DFT results

AM05+U gives K2CaH2Br2 (space group P4/mmm) (remark: doubtful) a hole effective mass m$_{h}$* harmonically averaged over directions of 2.020 m₀.
PET-OMat-S (machine-learned potential) gives Ni$_{2}$Ge$_{3}$ (space group P$\bar{3}$m1) a bulk modulus B of 111 GPa.
DFT (r2SCAN) gives ordered Sn$_{0.5}$Ge$_{0.5}$S (space group P4/mmm) an atomic volume of 22.2 A^3/atom.
Measurements on NbN (P-6m2) find a volume of 10.44 Å³/atom (diffraction). CHGNet 0.3.0 (machine-learned potential) gives WC-type NbN (space group P-6m2) an atomic volume of 11.1 A^3/atom.
As measured, Cu (Fm-3m) at ambient pressure has a volume of 11.50 Å³/atom (diffraction). DFT (LDA) gives hcp Cu (space group P6$_{3}$/mmc) (pressure: 9 GPa) an atomic volume of 10.6 A^3/atom.
SevenNet-l3i5 (machine-learned potential) gives Ru$_{2}$NiSi$_{6}$ (space group Immm) a formation energy from the elements of -0.42 eV atom⁻¹.
DFT (PBE) gives Y$_{2}$Mn$_{12}$GaGe$_{11}$ (space group P6mm) a formation energy from the elements of -0.30 eV atom⁻¹.
PBE+U gives Gd$_{2}$MnIn$_{2}$Ga$_{6}$ (space group P4/mmm) a cell length a of 4.487 Å and a c-axis length of 11.23 Å.
DFT (PBEsol) gives Ga4P3N (space group P-43m) a formation energy from the elements of -0.31 eV atom⁻¹.
MACE-MPA-0 (machine-learned potential) gives In$_{4}$BP$_{4}$As (space group Imm2) an atomic volume of 23.8 A^3/atom.
DFT (PBE) gives Dy$_{2}$Fe$_{15}$Co$_{2}$ (space group R$\bar{3}$m) an atomic volume of 13.3 A^3/atom.
DFT (r2SCAN) gives YAl$_{2}$BN$_{4}$ (space group Cm) (pressure: 6 GPa) an atomic volume of 9.5 A^3/atom.
DFT (PBE) gives TiW$_{4}$ (space group C2/m) (uniaxially strained by -2.25% along [010]) a cell length a of 13.13 Å, a b-axis length of 4.387 Å, a c-axis length of 2.799 Å, a density of 16.30 g/cm3, a mean NN distance of 2.701 Å and a minimum distance from Ti to its nearest neighbors of 2.725 Å.
DFT (LDA) gives SnGe$_{5}$ (space group P2$_{1}$) an atomic volume of 21.3 A^3/atom.
DFT (PBEsol) predicts that FePt$_{3}$ (space group P4/mmm) (+2.25% biaxial strain parallel to (001)) has a (001) out-of-plane strain of -2.767 %.
PET-MAD-S 1.6 (machine-learned potential) predicts that MgZnHgTe3 (space group C222) has a formation energy from the elements of -0.62 eV atom⁻¹.